First-principles data

Formula & Symmetry & Functional & Result & measured \\
\hline
F4 Mn1 Ni1 & Cmmm & r2SCAN+U & formation energy -2.6 eV/atom & - \\
Ca2MnAlO5 & Ima2 & DFT (r2SCAN) & magnetic moment 0.4 μB/atom & - \\
delafossite CuTaN2 & R-3m & hybrid DFT (HSE06) & magnetic moment 0.0 μB/atom & - \\
K1 O6 Sc1 Ti2 & Pc & r2SCAN+U & density 4.03 g/cm³ & - \\
CsB3O5 & Fdd2 & DFT (r2SCAN) & volume 14 Å³/atom & CsB3O5 (P212121): volume 13.35 Å³/atom (diffraction) \\
EuHg & Pm-3m & DFT (r2SCAN) & density 10.19 g/cm³; energy above competing phases -117 meV/atom; cohesive energy 1.95 eV/atom; states at Fermi level 0.69 per eV per atom & - \\
Al1 Co1 O6 Y2 & P2_1/c & DFT (PBE) & shear modulus 102 GPa; Young's modulus 259 GPa & - \\
Ge2 N3 Na1 & Cmc2_1 & AFQMC on the volume (with the RPA's size correction and r2SCAN's curve) & volume by AFQMC 12.23 Å³ per atom; bulk modulus by AFQMC 147 GPa & - \\
Be3O(P2O7) & R3m & r2SCAN+rVV10 & formation energy -2.6 eV/atom & - \\
Al1 Cl6 Y1 & P312 & r2SCANh & calculated least direct gap 5.86 eV; density 2.42 g/cm³; energy above competing phases 24 meV/atom & - \\
Fe5Rh7Sn4 & I222 & DFT (PBE) & magnetic moment 1.0 μB/atom & - \\
Ni1 O4 Sb2 & P4_2/mbc & r2SCAN+U+rVV10 & largest altermagnetic splitting 0.25 eV; mean altermagnetic splitting 0.033 eV; lead of the best altermagnetic order over the best other 3.3 meV per magnetic atom & - \\
B1 gadolinium nitride & - & DFT (r2SCAN) & Young's modulus 276 GPa & - \\
Co9 Mo1 Ti2 & R3m & DFT (r2SCAN) & volume 12 Å³/atom & - \\
Al1 Cs1 F7 Mn1 & Cmcm & a learned potential, harmonic, on a structure that the potential relaxed and DFT didn't & lowest optical phonon at Γ (negative if imaginary) by a learned potential 35 cm⁻¹; highest phonon at Γ without the LO shift by a learned potential 709 cm⁻¹; lowest phonon among the waves that double the cell (negative if imaginary) by a learned potential -648 cm⁻¹; most imaginary phonon (negative, or 0 if there is none) by a learned potential -648 cm⁻¹; top of the phonon spectrum by a learned potential 731 cm⁻¹ & - \\
F1 Se1 Tl3 & Cmcm & DFT (r2SCAN) & formation energy -0.9 eV/atom & - \\
4H-strontium manganite & - & r2SCAN+U+rVV10 fit to orders, Monte Carlo & Néel temperature by the fit to orders 159 K & Néel temperature 270 K (4H, three-dimensional order; dimer spins align below 350 K) \\
Au1 Ga1 Gd1 & Pnma & DFT (r2SCAN) & Young's modulus 123 GPa & - \\
copper chromium diselenide & R3m & DFT (r2SCAN) & density 6.10 g/cm³; energy above competing phases 87 meV/atom; cohesive energy 3.64 eV/atom & - \\
O3 S2 V2 Y2 & I4/mmm & r2SCANh & calculated least direct gap 1.77 eV; density 4.89 g/cm³ & - \\
Nb1 Re1 Si4 & Cmmm & DFT (r2SCAN) & volume 14 Å³/atom & - \\
Ba3 In4 Rh9 Zn2 & Cmmm & DFT (r2SCAN) & bulk modulus 109 GPa & - \\
Ca1 In2 P2 & P6_3/mmc & HSEsol & calculated least direct gap 1.36 eV; density 4.58 g/cm³; energy above competing phases -59 meV/atom & - \\
Cs3 Ni1 O6 & P-1 & r2SCAN+U & density 3.75 g/cm³; energy above competing phases 40 meV/atom & - \\